crystal; symmetry; case; functional; result; lab value
BaCd2; Imma; La substituting for Ba, 1 in 8; r²SCAN; "a-axis lattice constant 5.227 angstrom; b lattice parameter 8.365 angstrom; unit-cell edge length c 8.572 angstrom; average distance from the dopant site to its 16 nearest neighbors 3.775 angstrom; relative variation of the volume per atom -1.881 %"; -
MgCd4Zn3S8; Pm; -; r²SCAN; "a-axis lattice constant 5.644 angstrom; b lattice parameter 3.986 angstrom; unit-cell edge length c 16.16 angstrom"; -
V5W2Cr; I4/mmm; Ni_Cr, sublattice concentration 1/4; r²SCAN; "a-axis lattice constant 4.265 angstrom; unit-cell edge length c 11.95 angstrom; average distance from the dopant site to its 8 nearest neighbors 2.605 angstrom; relative variation of the volume per atom -0.110 %"; -
Mg3Pd2Ag3; P-62m; -; r²SCAN; "a-axis lattice constant 7.280 angstrom; unit-cell edge length c 2.991 angstrom"; -
MnFe2Al; I4/mmm; Mg_Mn, sublattice concentration 1/8; PBEsol; "a-axis lattice constant 3.974 angstrom; unit-cell edge length c 5.622 angstrom; average distance from the dopant site to its 8 nearest neighbors 2.504 angstrom; relative variation of the volume per atom 1.329 %"; -
germanium carbide; P3m1; B_C (site 4 of 5), sublattice concentration 1/15; r²SCAN; "a-axis lattice constant 3.239 angstrom; unit-cell edge length c 13.29 angstrom; average distance from the dopant site to its 4 nearest neighbors 2.011 angstrom; relative variation of the volume per atom 1.165 %"; -
NaBaScSi2O7; P21/m; N_O (site 1 of 5), sublattice concentration 1/14; HSE06; "a-axis lattice constant 6.850 angstrom; b lattice parameter 5.642 angstrom; unit-cell edge length c 8.893 angstrom; average distance from the dopant site to its 2 nearest neighbors 1.750 angstrom; relative variation of the volume per atom 0.592 %"; -
lanthanum diselenide; C2/m; -; r²SCAN; "a-axis lattice constant 8.388 angstrom; b lattice parameter 5.398 angstrom; unit-cell edge length c 7.998 angstrom"; -
WNbS4; P-6m2; Re_Nb, sublattice concentration 1/4; r²SCAN+D3(BJ); "a-axis lattice constant 3.219 angstrom; unit-cell edge length c 12.26 angstrom; average distance from the dopant site to its 6 nearest neighbors 2.396 angstrom; relative variation of the volume per atom -1.581 %"; -
Y2Zr2N3; P-1; -; r²SCAN; "a-axis lattice constant 3.401 angstrom; b lattice parameter 5.755 angstrom; unit-cell edge length c 5.981 angstrom"; -
geikielite (magnesium titanium trioxide); R-3; -; r²SCAN; "a-axis lattice constant 5.055 angstrom; unit-cell edge length c 13.86 angstrom"; a = 5.054, c = 13.898 Å (ilmenite, ceramic, hexagonal setting, X-ray diffraction)
B2 IrAl; Pm-3m; Sc_Ir, Sc doping level: 12.5%; r²SCAN; "a-axis lattice constant 3.030 angstrom; average distance from the dopant site to its 8 nearest neighbors 2.682 angstrom; relative variation of the volume per atom 3.778 %"; -